First-principles data

ordered InTe0.5S0.5 (space group R-3m) by PET-OMat-S (machine-learned potential) → volume 26.9 Å³/atom
SnTe (stannous telluride) (space group P63/mmc), initial structure: NiAs type by DFT-PBEsol → volume 31.5 Å³/atom [experiment: SnTe (Fm-3m): volume 31.11 Å³/atom (diffraction)]
HfSn3Se8 (space group I-42m), -0.75% biaxial strain in the (001) plane by PET-OMAD-S (machine-learned potential) → volume 24.7 Å³/atom
MnFePtNi5 (space group P4/mmm) by DFT-PBEsol → volume 11.5 Å³/atom
GeSi7C8 (space group P3m1), -1.5% uniaxial strain along [0001] by GFN1-xTB (tight binding) → volume 11.3 Å³/atom
CrCo2BSb (space group Cmcm) by DFT-PBE → volume 12.6 Å³/atom
CaCu5-type LaCo5, pressure: 3 GPa by MACE-MPA-0 (machine-learned potential) → volume 14.2 Å³/atom [experiment: LaCo5 (P6/mmm) at ambient pressure: volume 14.96 Å³/atom (diffraction)]
Lu2CH2 (space group I-4m2) by PET-OMat-S (machine-learned potential) → volume 20.0 Å³/atom